Simulation summary

## rhombohedral GeSc2Te4 (space group R3m, #160)
rev-vdW-DF2 results
D_calc: 5.527 g/cm3
mean NN distance: 2.851 Å
lattice parameter along the a axis: 4.075 Å
unit-cell parameter c: 42.18 Å
mean bond length between the Sc site and its 6 nearest neighbours: 2.926 Å

## cubic CTiO4 (space group F-43m, #216)
PBEsol results
D_calc: 2.103 g/cm3
mean NN distance: 1.445 Å
lattice parameter along the a axis: 7.314 Å
mean bond length between the C site and its 4 nearest neighbours: 1.377 Å

## hexagonal Na3Sb (space group P6_3/mmc, #194)
PBE results
cell volume per atom: 30.0 Å3/atom
experiment: volume 29.48 Å³/atom (diffraction)

## tetragonal Ba3HfNb2O9 (space group P4/mmm, #123)
SCAN results
remark: doubtful: it includes the strain energy of another functional's geometry
formation enthalpy: -3.32 eV atom⁻¹

## Sn5ZnO6 (space group Cm)
HSE06 results
calculated smallest valence-to-conduction band gap at the same k-point: 1.555 eV

## RbAlO2 (space group Fd-3m)
r2SCAN results
m_e*: 0.40 m_e

## monoclinic TaZr3Si3Ge (space group Pm, #6)
PBEsol results
mean bond length between the Zr site and its 12 nearest neighbours: 3.006 Å

## cubic Sn3SiC4 (space group P-43m, #215), -0.75% (001) biaxial strain
PBEsol results
remark: without LO-TO splitting
maximum zone-center phonon frequency (no LO-TO splitting): 700 1/cm

## orthorhombic Cd3PBi (space group Cmme, #67)
PET-OMAD-S (machine-learned potential) results
cell volume per atom: 25.8 Å3/atom

## PdNi7 (space group P2/m), +3% biaxial strain in the (001) plane
MEAM (force field) results
strain energy E_s: 21.50 meV atom⁻¹
average in-plane stress (σ_xx + σ_yy)/2 (tensile > 0): 9.134 GPa

## monoclinic Sn2GeSi5 (space group Cm, #8)
LDA results
remark: doubtful: it includes the strain energy of another functional's geometry
formation enthalpy: 0.12 eV atom⁻¹

## CrVS4 (space group P-6m2)
LDA results
net magnetic moment μ: 0.00 μB per atom

## orthorhombic MgCdZn2O4 (space group Amm2, #38), +2.4% equibiaxial strain in (001), other strain components zero
PBEsol+D3 results
calculated band gap E_g: 0.74 eV

## monoclinic Nb2CoCu (space group Pm, #6)
PBEsol results
density of states within about 0.2 eV of the Fermi energy: 0.991 states/eV per atom
average v_F: 2.763 10⁵ m/s

## trigonal NbWC (space group P3m1, #156)
SevenNet-l3i5 (machine-learned potential) results
wavenumber of the lowest-lying optical phonon at the Brillouin zone centre (negative if imaginary): 123.9 1/cm

## tetragonal Al3SbAs2 (space group I-4m2, #119)
PET-OMat-S (machine-learned potential) results
formation enthalpy: -0.34 eV atom⁻¹

## tetragonal SnSi4C5 (space group I-4m2, #119), -1.5% (100) biaxial strain
r2SCAN results
calculated band gap E_g: 1.37 eV

## rock-salt EuO, uniaxial [111] strain of -1%
PBE+U results
remark: doubtful: the result may owe much to the strain of another method's geometry
density of states within about 0.2 eV of the Fermi energy: 0.134 states/eV per atom
spin polarisation near the Fermi level: 99.71 %

## rhombohedral K2Mg3Ga3 (space group R3m, #160)
PET-MAD-S 1.6 (machine-learned potential) results
formation enthalpy: 0.14 eV atom⁻¹

## tetragonal MnSi2 (space group I4/mcm, #140)
r2SCAN results
density of states within about 0.2 eV of the Fermi energy: 0.503 states/eV per atom

## rhombohedral NiAl3 (space group R-3m, #166)
PBEsol results
lattice parameter along the a axis: 2.817 Å
unit-cell parameter c: 24.82 Å
D_calc: 4.080 g/cm3
mean NN distance: 2.536 Å
experiment: NiAl3 (Pnma): density 4 g/cm³

## tetragonal Y2ScAlO6 (space group P4/mmm, #123)
MACE-MPA-0 (machine-learned potential) results
formation enthalpy: -3.23 eV atom⁻¹

## tetragonal CdZnTe2 (space group I-42d, #122)
PBE results
lattice parameter along the a axis: 6.413 Å
unit-cell parameter c: 12.71 Å
D_calc: 5.500 g/cm3
mean NN distance: 2.728 Å

## trigonal Cu2InAlO4 (space group P-3m1, #164)
rev-vdW-DF2+U results
remark: doubtful
directionally averaged hole effective mass (harmonic mean): 2.507 m_e